Computed values

We ran PBE+D3 on delafossite CuCrO2 (remark: the highest polar mode's) and found that its TO phonon wavenumber at the Brillouin zone centre is 672 cm-1.

In experiments on AgGaTe2 (I-42d), the formation enthalpy is -140.2 kJ/mol, or -0.3633 eV/atom. When AgGaTe2 (space group I-42d) is calculated with LAK, the heat of formation is -0.4 eV per atom.

Experiment gives Mg2Ge (Fm-3m) a shear modulus of 46.8 GPa (Voigt average from measured stiffnesses), a C11 of 118 GPa (single crystal, 298 K, adiabatic) and a C12 of 23 GPa. When antifluorite Mg2Ge (space group Fm-3m) is calculated with rev-vdW-DF2, the effective isotropic shear modulus μ is 43.9 GPa, the isotropic Young's modulus is 103 GPa, the orientation-averaged Poisson's ratio is 0.168, the C11 is 111 GPa, the C12 is 21.7 GPa and the C13 is 21.7 GPa.

Experimentally, Co2TiSi (Fm-3m) has a = 5.733 Å (L2_1 Heusler, 300 K). We ran BEEF-vdW on full-Heusler Co2TiSi and found that its unit cell dimension a is 5.761 Å.

When BSb (space group F-43m) is calculated with rVV10, the heat of formation is 0.4 eV per atom.

In the lab, SrO2 (I4/mmm) shows a = 3.54, c = 6.55 Å (C11, CaC2 type). We ran PBEsol on SrO2 (space group I4/mmm) and found that its unit cell dimension a is 3.516 Å and its c lattice constant is 6.616 Å.

As measured, Mg3Al2Si3O12 (Ia-3d) has a C44 of 91.6 GPa (pyrope, garnet, single crystal, 298 K). When Mg3Al2Si3O12 (space group Ia-3d) is calculated with r2SCAN, the C33 is 302 GPa, the C44 is 93.0 GPa and the C66 is 93.0 GPa.

When ZnS (phase not stated) is measured, the formation enthalpy is -48.5 kcal/mol (298 K). We ran LAK on wurtzite ZnS and found that its heat of formation is -1.1 eV per atom.

We ran r2SCAN on A15 V3Ga (space group Pm-3n) and found that its atomisation energy per atom is 4.46 eV per atom.

In the lab, LuVO4 (I41/amd) shows a = 7.026, c = 6.231 Å (zircon). We ran MS2 on zircon-type LuVO4 (space group I41/amd) and found that its unit cell dimension a is 7.029 Å and its c lattice constant is 6.195 Å.

When AlSb (F-43m) is measured, the highest zone-centre phonon is 319 cm⁻¹ (infrared reststrahlen reflectivity). We ran BLYP on AlSb (remark: without LO-TO splitting) and found that its top zone-centre optical mode is 290 cm-1.

When Cs3Nb2AsSe11 (space group Cc) (on the r2SCAN+rVV10 structure) is calculated with r²SCAN with its own U and V, the theoretical band gap is 1.5 eV.